DyPtGe (Pnma): theory against experiment

Volume. Calculations give 19.62 Å³/atom with PBE and 19.24 Å³/atom with r2SCAN. Measurements give 19.21 Å³/atom (diffraction).